Zr2BS (P63/mmc): theory against experiment

Lattice constant c
- calculated, r²SCAN: 12.33 Å
- lab: 12.271 Å (293 K, powder XRD)